Calculated properties

1. CaEuAu2Bi2 (space group P3m1): r²SCAN+rVV10 μ0M 0.52 T, DOS spin polarization at EF 39 %
2. RbSrFe2Br8 (space group P1): HSE calculated energy gap 1.49 eV
3. In7Ca (space group Fm-3m, No. 225): r²SCAN unscreened Drude plasma frequency ħω_p 7.52 eV, lowest-energy plasmon 11.25 eV, −ε′/ε″ (633 nm) 2.4, solar absorptance αs (opaque) 12 %, luminous transmittance of a 10 nm thick film 19 %, interband ε2 averaged over 800–2500 nm 76
4. SnF2 (space group P42/mnm): r²SCAN me* in the ab plane 1.1 mₑ, electron effective mass along c 0.68 mₑ
5. TlRe3S4Cl2 (space group P-1): r²SCAN with spin–orbit coupling spin-splitting energy ΔE (VB) 0.00 meV, coefficient α of the SOC-induced valence-band spin splitting 0.00 eV Å, conduction band spin-splitting energy 0.00 meV, linear spin-splitting coefficient of the conduction band 0.00 eV Å
6. BaNa5Cl7 (space group Cmcm, No. 63): r²SCAN+rVV10 formation energy per atom -2.33 eV/atom
7. Cu4SrSbP2 (space group P4/mmm, No. 123): r²SCAN interband part of Im ε(ω) at a photon energy of 3 eV 6.2, interband part of Im ε(ω) at a photon energy of 5 eV 8.5
8. LiFeSe2O8 (space group C2/m, No. 12): r²SCAN+U shifted to the HSE06 gap static index of refraction (electronic only) 1.86, high-frequency dielectric constant 3.45, index of refraction at 589 nm 1.91, optical birefringence (λ → ∞) 0.017, birefringence Δn at 589 nm 0.018, Abbe number Vd 23
9. Ag5HfMg4 (space group P4/mmm, No. 123): r²SCAN logarithmic volume derivative of the magnetic moment 0.09, K 77.9 GPa
10. FeMnCrSi (space group F-43m, No. 216): r²SCAN magnetic moment per atom 0.25 Bohr magnetons per atom
11. SeOF2 (space group Pca21, No. 29): r²SCAN+rVV10 elastic shear modulus 7.5 GPa, E-modulus 19.3 GPa, Poisson ratio 0.29, crystallographic density Dx 3.59 g/cm3, K 15.6 GPa, universal elastic anisotropy index 1.7
12. InO2H (space group P213, No. 198): r²SCAN electronic band gap at the r2SCAN level without SOC 2.37 eV; vs expt.: InO2H (Pmn21): optical gap 3.7 eV (at an unstated temperature, by diffuse reflectance, on a powder)